[HSE06] SrIrSi [P4/nmm]: bulk modulus = 43 GPa
[LDA] Zn4S2SeTe [I-4]: bulk modulus = 73 GPa
[PBEsol] TaRu2Co [P4/mmm]: bulk modulus = 293 GPa
[HSE03] Zr4In3 [P6/mmm]: bulk modulus = 104 GPa
[HSE06] BaCu2Si [Pmmn]: bulk modulus = 56 GPa
[PET-OMat-S (machine-learned potential)] YRuPdSi2 [I-4m2]: bulk modulus = 143 GPa
[MACE-MPA-0 (machine-learned potential)] HfZr3V4N4 [I4mm]: bulk modulus = 236 GPa
[HISS] Sr2Sc [R-3m]: bulk modulus = 17 GPa
[r2SCAN] In2Al3As5 [I-4m2]: bulk modulus = 69 GPa
[PET-OMat-S (machine-learned potential)] Ta2MnVPt4 [Cmmm]: bulk modulus = 207 GPa
[PBEsol] La6Te4SO [C2/m]: bulk modulus = 71 GPa
[MACE-MPA-0 (machine-learned potential)] Ca3Ga2O6 [I4/mmm]: bulk modulus = 125 GPa
[PET-OMat-S (machine-learned potential)] CsRbCa2As2 [P4mm]: bulk modulus = 20 GPa
[r2SCAN] Ca2Co2AgAuGe4 [C222] (remark: not the ground state; doubtful): bulk modulus = 80 GPa
[PBEsol] MgMnNi2C [P4/mmm] (remark: not the ground state): bulk modulus = 186 GPa
[PBEsol] Sc2SbSe [P4/mmm]: bulk modulus = 79 GPa
[r2SCAN+rVV10] Sn2HfTe6 [C2/m]: bulk modulus = 26 GPa
[MACE-MPA-0 (machine-learned potential)] V5Pt [Cmmm]: bulk modulus = 215 GPa
[r2SCAN+rVV10] Mg2SnZnO4 [Pmm2]: bulk modulus = 122 GPa
[PET-OMat-S (machine-learned potential)] Ta8Ag [I4/mmm]: bulk modulus = 174 GPa
[SevenNet-0 (machine-learned potential)] ZrGeO4 [C2/m]: bulk modulus = 127 GPa [measured: ZrGeO4 (I41/a): bulk modulus = 238 GPa (high-pressure angle-dispersive powder X-ray diffraction)]
[PBEsol] RbKAuP [P21/m]: bulk modulus = 23 GPa
[PBEsol] SrPtF [R-3m]: bulk modulus = 86 GPa
[MACE-MPA-0 (machine-learned potential)] MnFe2Co [R-3m]: bulk modulus = 136 GPa